DFT results

* Nb3Mo [Fm-3m]: PET-MAD-S 1.6 (machine-learned potential) bulk modulus B$_0$ 126 GPa [measured: Nb0.75Mo0.25 (alloy, Im-3m): bulk modulus = 188.8 GPa (298 K, ultrasonic pulse superposition)]
* Cd$_5$HgS$_4$Te$_2$ [P1]: PET-MAD-S 1.6 (machine-learned potential) bulk modulus B$_0$ 50 GPa
* Ca$_5$Bi$_2$O$_2$ [P4/mmm]: HISS+SOC bulk modulus B$_0$ 55 GPa
* ordered In$_{0.4}$Ga$_{0.6}$As$_{0.8}$Sb$_{0.2}$ [R3m]: PET-OMAD-S (machine-learned potential) bulk modulus B$_0$ 53 GPa
* Mg3Hf3Cu3ZnIn2 [Imm2]: r²SCAN bulk modulus B$_0$ 96 GPa
* Ta$_2$WV$_2$C$_5$ [P3m1]: PBEsol bulk modulus B$_0$ 320 GPa
* BaSbAs [P2$_1$/m]: SevenNet-0 (machine-learned potential) bulk modulus B$_0$ 30 GPa
* Sc$_2$ZrZn [P4mm]: MACE-MPA-0 (machine-learned potential) bulk modulus B$_0$ 55 GPa
* ordered WTiSi$_{1.5}$Ge$_{0.5}$ [Pm]: PET-OMAD-S (machine-learned potential) bulk modulus B$_0$ 168 GPa
* Ti$_3$Ga$_2$ [R$\bar{3}$m]: PBEsol bulk modulus B$_0$ 127 GPa
* W$_2$MoC$_2$Si [Cm]: PBEsol bulk modulus B$_0$ 300 GPa
* CoNi$_2$Pd [R$\bar{3}$m]: PET-OMat-S (machine-learned potential) bulk modulus B$_0$ 187 GPa